DFT (PBEsol) run on Ti3Co (Cmcm) finished: DOS near EF (about ±0.4 eV) = 1.294 states/eV per atom
r2SCAN meta-GGA run on yttrium bismuth oxide (Y2BiO2) (No. 139), Mn substitutional on Y, 1 out of 10 finished: DOS near EF (about ±0.4 eV) = 0.136 states/eV per atom, spin polarization near the Fermi level = 3.46 %, total magnetic moment per cell = 4.023 μB
HSE06 hybrid DFT run on Bi4Sb2SeTe8, neutral Bi vacancy (V_Bi) (next to 2 Se and 4 Te) in a sheet, cell size N_atoms = 30 finished: calculated ε(lowest unoccupied) − ε(highest occupied) = 0.000 eV
DFT (PBEsol) run on SrPdTe (I41md) finished: polycrystalline shear modulus in the Voigt-Reuss-Hill approximation = 22.83 GPa, polycrystalline Young's modulus (Hill) = 61.15 GPa, c11 = 93.00 GPa, c12 = 35.83 GPa, c13 = 49.08 GPa, c33 = 129.3 GPa
DFT (PBEsol) run on Hf3Ge2 (P4/mbm), Au dopant on a Ge site (Au_Ge), 1-in-12 replacement finished: substitution energy = 1.16 eV
rVV10 run on VMn3Te8 (R-3m), isolated sheet, thickness 1 layer finished: work function = 4.82 eV
DFT (PBEsol) run on RbSmC2O6 (001) surface (C2/c), film 13.3 angstroms in thickness finished: mean distance to the closest neighbouring atom = 1.545 Å, distance between the top and bottom atomic planes of the slab = 11.94 Å, smallest interatomic separation = 1.271 Å
DFT (PBEsol) run on Mg2ZrTi, (110) slab, approx. thickness 8 Å, Li instead of the outermost Mg finished: calculated bandgap energy = 0.00 eV
MGGAC run on InSbTe2 (11-20) surface (R3m), film 4.3 angstroms in thickness finished: IP = 5.15 eV
SCAN run on Pb6S2Se3Te (P3m1), neutral Pb vacancy (site 6 of 6), 36-atom cell, from the pure elements (remark: doubtful: it includes the strain energy of another functional's geometry) finished: ΔEf = 2.27 eV
DFT (PBEsol) run on Li2O (P42/mnm), (100) surface, 10.7 Å film finished: specific surface energy = 0.90 J m⁻²
r2SCAN meta-GGA run on Pd5Se4 (010) surface (P21/c), film 9.2 angstroms in thickness finished: work function = 5.10 eV
HSE06 hybrid DFT run on MgPb2S3 (010) surface (Immm), film 11.5 angstroms in thickness finished: calculated lowest direct band-gap energy E_dir = 2.192 eV
DFT (PBEsol) run on La2Rh3PtP4 (C222), neutral Pt-on-Rh antisite defect (Pt_Rh) (4-fold site), 30-atom supercell, elemental reference states finished: ΔEf = 0.14 eV
HSE06 hybrid DFT run on CsBr (P63/mmc) finished: lattice parameter a = 5.059 Å, unit cell dimension c = 8.891 Å, mass density = 3.586 g/cm³, mean distance to the closest neighbouring atom = 3.671 Å, smallest interatomic separation = 3.671 Å [expt.: CsBr (phase not stated): density = 4.44 g/cm³ (cubic)]
SOGGA run on InAl6P4As3 (R3m), S dopant on a P site (S_P) (site 3 of 4), 1-in-12 replacement (remark: doubtful) finished: total magnetic moment per cell = 0.340 μB, largest single-site spin moment (m_max) = 0.013 μB
HSE06 hybrid DFT run on MnBiSe2Br (Pnma), (001) surface, 12.7 Å film (remark: not the ground state) finished: mean distance to the closest neighbouring atom = 2.652 Å, distance between the top and bottom atomic planes of the slab = 11.39 Å, smallest interatomic separation = 2.587 Å
MS0 run on TiCrP8 (C2) (remark: doubtful) finished: enthalpy of mixing ΔH_mix from the C2/c end members CrP4 and TiP4 = -12.68 meV atom⁻¹
DFT (PBEsol) run on Li4SiGeS6 (Cm) finished: mean atomic volume = 19.6 Å^3/atom
r2SCAN meta-GGA run on Rb2YScS4 (11-20) surface (P-3m1), film 5.9 angstroms in thickness finished: E_vac − E_CBM = 2.42 eV
rMGGAC run on Al8P7As (Amm2), neutral Al vacancy (V_Al) (site 5 of 6), cell size N_atoms = 32 (remark: doubtful: the cell, or its vacuum, may be too small for this result) finished: calculated widest band gap in the vicinity of the Fermi level = 1.529 eV
DFT (PBEsol) run on Pb2Sn2S3Se (110) surface (P4mm), film 14.7 angstroms in thickness finished: IP = 4.00 eV
r²SCAN+rVV10 run on Fe3Co4NiB4 (Cmm2), Ag dopant on a Fe site (Ag_Fe) (next to 4 B, 8 Co, 1 Fe and 2 Ni), 1-in-9 replacement (remark: doubtful: it includes the strain energy of another functional's geometry) finished: substitution energy = 2.75 eV
SevenNet-l3i5 (machine-learned potential) run on RbCu2I3 (001) surface (Pnma), film 16.6 angstroms in thickness finished: specific surface energy = 0.04 J m⁻²
HSE06 hybrid DFT run on Pt3AuZn4 (110) surface (P4/mmm), film 10.1 angstroms in thickness finished: work function = 4.63 eV
DFT (PBEsol) run on Cs2HgClBr3 (Immm) (remark: without LO-TO splitting) finished: maximum zone-center phonon frequency (no LO-TO splitting) = 186 cm-1
DFT (PBEsol) run on ScAg2Zn (P4mm) finished: DOS near EF (about ±0.2 eV) = 0.665 states/eV per atom, average electron speed at the Fermi level = 3.772 10⁵ m/s, polycrystalline shear modulus in the Voigt-Reuss-Hill approximation = 31.07 GPa, polycrystalline Young's modulus (Hill) = 84.38 GPa, c11 = 110.3 GPa, c12 = 95.29 GPa
HSE06 hybrid DFT run on Mg4Au3As (R-3m) finished: DOS near EF (about ±0.4 eV) = 0.242 states/eV per atom
rev-vdW-DF2 run on MgPSe3, Bi substituting for Se in a sheet, 1 in 24 finished: total magnetic moment per cell = 1 μB, largest single-site spin moment (m_max) = 0.428 μB
DFT (PBEsol) run on zircon-type ScVO4 (I41/amd) finished: c33 = 309.3 GPa, c44 = 25.50 GPa, polycrystalline Poisson's ratio ν (Hill average) = 0.371, polycrystalline longitudinal sound velocity = 7.636 km s⁻¹, polycrystalline shear wave velocity = 3.463 km s⁻¹, Debye characteristic temperature from elastic data = 513.3 K
HSE06 hybrid DFT run on gurimite (Ba3V2O8), Y dopant on a vanadium site (Y_V), 1-in-4 replacement finished: calculated widest band gap in the vicinity of the Fermi level = 4.725 eV, calculated ε(lowest unoccupied) − ε(highest occupied) = 4.725 eV [expt.: undoped Ba3V2O8 (R-3m): band gap = 3.8 eV (powder, diffuse reflectance)]
WC run on Mg2Mo3O8 (P63mc) (remark: doubtful: it includes the strain energy of another functional's geometry) finished: ΔHf = -2.30 eV per atom